LDA gives the (110) surface of VFe in Pm-3m (8.0 Å film) a magnetic moment of 0.04 μB per atom.
PBEsol gives a (010) thin film of CoFe2 (~8 Å thick ({110} of the parent cubic lattice), outermost Fe replaced by Ru) a magnetic moment of 1.39 μB per atom.
PBEsol gives SnPbCr2O8 in Immm a magnetic moment of 0.33 μB per atom.
LDA (VWN) predicts that a freestanding sheet of Br4MnZn in P2/m (2-layer) has a magnetic moment of 0.83 μB per atom.
r2SCAN+D3(BJ) predicts that a sheet of CrSiTe3 in R-3 (2 layers) has a magnetic moment of 0.60 μB per atom.
PBE gives Cu3Fe in P4/mmm a magnetic moment of 0.66 μB per atom.
revPBE gives a (110) thin film of GaMn (~9 Å thick ({100} of the parent cubic lattice), outermost Ga replaced by Pt) a magnetic moment of 1.51 μB per atom.
r2SCAN gives a (0001) thin film of Al (aluminum) (ca. 12 Å thick, outermost aluminum exchanged for cobalt) a magnetic moment of 0.55 μB per atom.
optB88-vdW gives a (001)-oriented surface of α-iron (9.8 Å thick) a magnetic moment of 2.38 μB per atom.
r2SCAN predicts that a (110)-oriented surface of CoFe2Ni in P4/mmm (8.1 Å thick) has a magnetic moment of 2.11 μB per atom.
PBE gives the (110) surface of MnAu2Al in Fm-3m (6.8 Å film) a magnetic moment of 1.05 μB per atom.
r2SCAN predicts that BaFeO3 in Pm-3m has a magnetic moment of 0.80 μB per atom. Measurements on it find a saturation moment per atom of 0.7 μB (cubic perovskite, powder, in a saturating field, magnetisation).